Task: estimate the SCAN result for HgTaO3 (space group Pm-3m).
Answer: N(E) within ~0.2 eV of E_F 0.300 states/eV per atom

Task: estimate the PET-OMat-S (machine-learned potential) result for monoclinic CdMg2CoO4 (space group Pm).
Answer: VRH shear modulus G 34.53 GPa, VRH Young's modulus 93.70 GPa, Poisson's ratio (Hill) 0.357, polycrystalline longitudinal sound velocity 5.933 km/s, v_t (polycrystal) 2.798 km/s and θ_D from elastic constants 395.0 K

Q: What does revPBE give for rhombohedral TiBiAl2O6 (space group R3)?
A: The magnetic moment is 0.10 μ_B/atom.

Q: What does MACE-MPA-0+D3(BJ) (machine-learned potential) give for orthorhombic ordered Ge0.25Si0.75O2 (space group Immm)?
A: The V/N is 8.3 Å³ per atom.

Task: estimate the GGA-PBEsol result for rhombohedral ScInO3 (space group R3c) (remark: without LO-TO splitting).
Answer: highest optical phonon frequency at Γ 624 cm-1

Q: What does GGA-PBE give for orthorhombic CsAuCuI3 (space group Ama2) (remark: without LO-TO splitting)?
A: The highest optical phonon frequency at Γ is 130 cm-1.

Q: What does GFN1-xTB (tight binding) give for 10H-SiC (space group P3m1) (-2% uniaxial strain along [0001])?
A: The reciprocal of the direction-averaged inverse hole effective mass is 0.741 mₑ, the E(ε) − E(0) is 6.140 meV per atom and the uniaxial stress σ (positive in tension) is -8.760 GPa.
In experiments on unstrained SiC (4H, P63mc), the hole mass is 1 m_e (300 K).

Task: estimate the MS2 result for tetragonal Ba2SnTiO6 (space group P4/mmm) (remark: doubtful).
Answer: effective mass of electrons 0.71 mₑ

Task: estimate the DFT-LDA result for tetragonal NiAg (space group P4/mmm).
Answer: V/N 13.1 Å³ per atom

Q: What does PET-OMat-S (machine-learned potential) give for monoclinic WTiV2O8 (space group P2/m)?
A: The V/N is 11.1 Å³ per atom.

Q: What does GFN1-xTB (tight binding) give for SiSn (space group F-43m) (-1% uniaxial strain along [111]) (remark: without LO-TO splitting)?
A: The highest optical phonon frequency at Γ is 363 cm-1.

Q: What does r2SCAN+rVV10 give for hexagonal NbReS2Se2 (space group P-6m2)?
A: The theoretical energy band gap is 0.00 eV.

Q: What does MACE-MPA-0 (machine-learned potential) give for hexagonal Co2CuAl (space group P-6m2)?
A: The ΔE_f is -0.02 eV per atom.

Task: estimate the GGA-PBEsol result for high quartz (SiO2) ((10-10) plane strained biaxially by +2.4%).
Answer: effective mass of electrons 0.52 mₑ
Experimentally, SiO2 (amorphous) has an electron mass of 0.5 m_e (film, tunnelling effective mass, thermally grown thin oxide, Fowler-Nordheim tunnelling).

Task: estimate the PBE+D4 result for LaBi (space group Fm-3m).
Answer: V/N 35.9 Å³ per atom

Task: estimate the MACE-MPA-0 (machine-learned potential) result for monoclinic ordered Ga0.5Al0.25In0.25As0.25Sb0.75 (space group Cm).
Answer: V/N 29.6 Å³ per atom

Q: What does GGA-PBEsol give for trigonal S (space group P3221)?
A: The VRH shear modulus G is 8.48 GPa, the VRH Young's modulus is 21.66 GPa, the stiffness matrix element C11 is 13.97 GPa, the stiffness matrix element C12 is 5.79 GPa and the stiffness matrix element C13 is 10.96 GPa.
In the lab, S (Fddd) shows a Young's modulus of 19.5 GPa. In the lab, S (amorphous, glassy) shows a shear modulus of 2.1 GPa (273 K).

Q: What does r²SCAN give for tetragonal BaSr2Sn3O9 (space group P4/mmm) ((001) biaxial strain, ε_∥ = +1.6%, ε_⊥ = 0)?
A: The theoretical E_g (direct) is 2.296 eV.

Q: What does HSE06@PBE give for monoclinic Li2IrO3 (space group C2/m) (ε = +3% along [001], all other strain components zero)?
A: The maximum spin magnetic moment on a single atom is 0.559 μ_B.
Measurements on Li2IrO3 (Fddd) find an ordered moment of 0.47 μB (for Ir, for a moment that rotates on an ellipse, at 5.6 K, by neutron diffraction, on a powder).

Task: estimate the GGA-PBE result for orthorhombic Pb3Zr2HfO9 (space group Amm2).
Answer: reciprocal of the direction-averaged inverse hole effective mass 0.616 mₑ

Task: estimate the DFT-LDA result for tetragonal ordered AlP0.5As0.25Sb0.25 (space group P-42m).
Answer: K_0 75 GPa

Q: What does GGA-PBEsol give for tetragonal ordered BaHf0.5Zr0.5P2 (space group P4mm)?
A: The unit-cell parameter a is 4.861 Å, the lattice parameter c is 9.326 Å, the crystal density is 5.035 g/cm³, the mean distance to the closest neighbouring atom is 2.622 Å, the minimum first-shell distance around Zr is 2.404 Å and the longest center-to-vertex distance in the Zr coordination polyhedron is 2.562 Å.

Q: What does r²SCAN give for HfO2 (space group P42/nmc)?
A: The minimum optical phonon frequency ω_min at the Γ point (imaginary modes negative) is 57.93 cm-1, the relative permittivity ε_r (electronic contribution, averaged over directions) is 4.728, the static refractive index n(0) averaged over directions is 2.174 and the linear birefringence (e-ray index minus o-ray index) is -0.111.
When HfO2 (phase not stated) is measured, the electronic permittivity is 4 (refractive index squared) and the refractive index is 1.95 (infrared).

Q: What does r2SCAN+rVV10 give for rhombohedral BiAsSTe2 (space group R3m) (remark: without LO-TO splitting)?
A: The highest optical phonon frequency at Γ is 215 cm-1.